[PBEsol+D3(BJ)] AgCu5 (#189): DOS near E_F (about ±0.2 eV) = 0.306 states/eV per atom
[PBEsol] In3PSb2 (P3m1): E_f = -0.07 eV atom⁻¹
[MACE-MPA-0+D3(BJ) (machine-learned potential)] Sb2SSeTe (P21/m), +3% biaxial strain in the (010) plane, other dimensions held: softest optical mode frequency at q = 0 (negative if unstable) = 45.36 cm^-1
[PET-MAD-S 1.6 (machine-learned potential)] Lu2Si2O7 (#12): volume = 12.5 Å^3/atom; vs measured: volume = 12.51 Å³/atom (293 K, diffraction)
[vdW-DF-cx] LiKAl2S4 (#82): volume = 22.2 Å^3/atom
[PBEsol] HfGe2 (Cmcm) (remark: without LO-TO splitting): highest-frequency Γ mode without LO–TO splitting = 240 cm^-1
[HSEsol] HfRhNiCu (Pmmm): theoretical band-gap energy = 0.00 eV
[LDA] Na2Ag2Br3I (#123): volume = 24.1 Å^3/atom
[r2SCAN] Au2InO4 (#88): DOS near E_F (about ±0.4 eV) = 0.472 states/eV per atom
[MACE-MPA-0+D3(BJ) (machine-learned potential)] Y2AlGaO4S2 (#107): incompressibility = 124 GPa
[PBEsol] CsNa2BiBr6 (#146), under biaxial strain of +2.4% in the (0001) plane: softest optical mode frequency at q = 0 (negative if unstable) = 29.19 cm^-1, mean high-frequency relative permittivity = 3.421, directionally averaged long-wavelength refractive index = 1.850, n_e − n_o = -0.018
[LDA] GaBN2 (#26): excess enthalpy over a mechanical mixture of P63mc GaN and P63mc BN = 235.5 meV atom⁻¹